{"compound": "Ag₂F₅In", "space_group": "Cmcm", "system": "+1% (010) biaxial strain", "method": "r2SCAN meta-GGA", "average electron effective mass [m_0]": 0.51}
{"compound": "Ni₂ScY₅Zn₄", "space_group": "C2/m", "system": "+1% (001) biaxial strain", "method": "HSE06 hybrid DFT", "calculated energy band gap [eV]": 0.00}
{"compound": "AgAl₄Ba₂Mg", "space_group": "C2/m", "system": "uniaxially strained by -1.6% along [010]", "method": "PET-OMat-S (machine-learned potential)", "strain energy [meV per atom]": 1.213, "σ (uniaxial, tension positive) [GPa]": -0.821}
{"compound": "IrGe4", "space_group": "P3121", "system": "+2% uniaxial strain along [11-20]", "method": "rMS-RPBEl", "density of states within about 0.4 eV of the Fermi energy [states/eV per atom]": 0.229}
{"compound": "BrCs₂F₆Fe", "space_group": "I4/mmm", "system": "uniaxially strained by -2.4% along [110]", "method": "DFT (PBEsol)", "atomic volume [Å^3/atom]": 19.5}
{"compound": "GeS₂Y₃", "space_group": "C2/c", "method": "r2SCAN meta-GGA", "calculated energy band gap [eV]": 0.00}
{"compound": "alpha-Al₂O₄Sr", "system": "-0.5% (010) biaxial strain", "observed": "Al2O4Sr (P21): a = 8.444, b = 8.822, c = 5.16 Å (298 K, powder diffraction, on the paper's own axes)", "method": "r2SCAN meta-GGA", "unit-cell edge length a [angstrom]": 5.142, "cell parameter along the b axis [angstrom]": 8.848, "length of lattice vector c [angstrom]": 8.410, "volumetric mass density [g cm⁻³]": 3.575, "avg. NN distance r_NN [angstrom]": 1.859, "minimum first-shell coordination distance d_min of O [angstrom]": 1.740}
{"compound": "ordered Si₀.₅Ge₀.₃₇₅Sn₀.₁₂₅", "space_group": "Pmm2", "system": "+4.5% (010) biaxial strain", "method": "GFN1-xTB (tight binding)", "atomic volume [Å^3/atom]": 25.5}
{"compound": "ordered Ba₂.₅Sr₁.₅CaZn", "space_group": "I4mm", "system": "I4mm ordered phase, 47% dissimilar pairs", "method": "HSE12s+SOC", "density of states within about 0.4 eV of the Fermi energy [states/eV per atom]": 1.043}
{"compound": "F₆MoV", "space_group": "I4/mmm", "method": "DFT (PBEsol)", "atomic volume [Å^3/atom]": 15.6}
{"compound": "YScAu2Sn2", "space_group": "P3m1", "method": "r²SCAN+rVV10", "remark": "doubtful: it includes the strain energy of another functional's geometry", "formation energy per atom [eV atom⁻¹]": -0.87}
{"compound": "TaRh2", "space_group": "Cmmm", "system": "+1.5% biaxial strain in the (100) plane", "method": "r2SCAN meta-GGA", "atomic volume [Å^3/atom]": 15.1}